Simulation summary

MnCl2 [P42/nmc] by SevenNet-0+D3(BJ) (machine-learned potential) (remark: not the ground state; doubtful: it relaxed to a cell whose proportions differ from the given one's by over 8%) => elastic stiffness constant C44 8.15 GPa, Voigt-Reuss-Hill Poisson ratio ν_VRH 0.362
ordered Cd0.5Zn0.5Se [P-4m2] by PET-MAD-S 1.6 (machine-learned potential) => elastic stiffness constant C44 29.21 GPa, Voigt-Reuss-Hill Poisson ratio ν_VRH 0.325, polycrystalline longitudinal sound velocity 3.895 km s⁻¹, transverse sound velocity vt of the polycrystalline aggregate 1.983 km s⁻¹, θD from elastic constants 224.4 K
rock-salt niobium(IV) carbide [Fm-3m] by LDA => elastic stiffness constant C44 183.5 GPa, Voigt-Reuss-Hill Poisson ratio ν_VRH 0.224, polycrystalline longitudinal sound velocity 8.971 km s⁻¹, transverse sound velocity vt of the polycrystalline aggregate 5.354 km s⁻¹, θD from elastic constants 795.4 K; vs experimental value: C44 150 GPa (rock salt, single crystal), Poisson's ratio 0.21 (fcc), Debye temperature 761 K (NaCl type, calorimetric)
tantalum monophosphide [I41md] by PBEsol => elastic stiffness constant C44 121.4 GPa, Voigt-Reuss-Hill Poisson ratio ν_VRH 0.261, polycrystalline longitudinal sound velocity 5.832 km s⁻¹, transverse sound velocity vt of the polycrystalline aggregate 3.318 km s⁻¹, θD from elastic constants 440.8 K
cobalt palladium silicide (Co3PdSi4) [R3] by GFN1-xTB (tight binding) => elastic stiffness constant C44 59.43 GPa
PtInGa [F-43m] by PBEsol => elastic stiffness constant C44 24.62 GPa, Voigt-Reuss-Hill Poisson ratio ν_VRH 0.405, polycrystalline longitudinal sound velocity 3.692 km s⁻¹, transverse sound velocity vt of the polycrystalline aggregate 1.476 km s⁻¹, θD from elastic constants 184.7 K
Fe3Pt2Mn3 [P-4m2] by PET-OMat-S (machine-learned potential) (remark: not the ground state) => elastic stiffness constant C44 110.1 GPa
HfSi3C4 [P3m1] by SevenNet-0 (machine-learned potential) (remark: doubtful: the cell is unstable against strain in DFT) => elastic stiffness constant C44 52.68 GPa
tantalum vanadium nitride (Ta2VN3) [P-6m2] by PET-OMat-S (machine-learned potential) => elastic stiffness constant C44 220.0 GPa, Voigt-Reuss-Hill Poisson ratio ν_VRH 0.245, polycrystalline longitudinal sound velocity 6.827 km s⁻¹, transverse sound velocity vt of the polycrystalline aggregate 3.965 km s⁻¹, θD from elastic constants 603.2 K
rock-salt HfN [Fm-3m] by TPSS => elastic stiffness constant C44 118.3 GPa, Voigt-Reuss-Hill Poisson ratio ν_VRH 0.257, polycrystalline longitudinal sound velocity 6.006 km s⁻¹, transverse sound velocity vt of the polycrystalline aggregate 3.437 km s⁻¹, θD from elastic constants 502.3 K; vs experimental value: C44 150 GPa (rock salt), Poisson's ratio 0.28 (sound velocity), Debye temperature 421 K (B1, calorimetric, computed per mole of metal atoms, not per mole of all atoms, low-temperature specific heat)
rubidium zinc platinum chloride (Rb2ZnPtCl6) [P-3m1] by SevenNet-l3i5 (machine-learned potential) => elastic stiffness constant C44 1.28 GPa, Voigt-Reuss-Hill Poisson ratio ν_VRH 0.374
Mn-Fe-Ir-Ni compound MnFeIr3Ni3 [P-4m2] by PET-OMat-S (machine-learned potential) => elastic stiffness constant C44 140.8 GPa, Voigt-Reuss-Hill Poisson ratio ν_VRH 0.224, polycrystalline longitudinal sound velocity 4.666 km s⁻¹, transverse sound velocity vt of the polycrystalline aggregate 2.781 km s⁻¹, θD from elastic constants 394.4 K
Sb2CoFeO6 [R3] by PET-OMat-S (machine-learned potential) => elastic stiffness constant C44 27.01 GPa
ordered Cd0.25Hg0.25Zn0.5S [P3m1] by Stillinger-Weber (force field) => elastic stiffness constant C44 27.42 GPa
WNbRh3Al7 [P312] by PET-OMAD-S (machine-learned potential) => elastic stiffness constant C44 59.22 GPa, Voigt-Reuss-Hill Poisson ratio ν_VRH 0.318, polycrystalline longitudinal sound velocity 5.716 km s⁻¹, transverse sound velocity vt of the polycrystalline aggregate 2.951 km s⁻¹, θD from elastic constants 400.7 K
potassium indium gold sulfide (K6InAuS4) [R-3] by PET-OMat-S (machine-learned potential) => elastic stiffness constant C44 5.75 GPa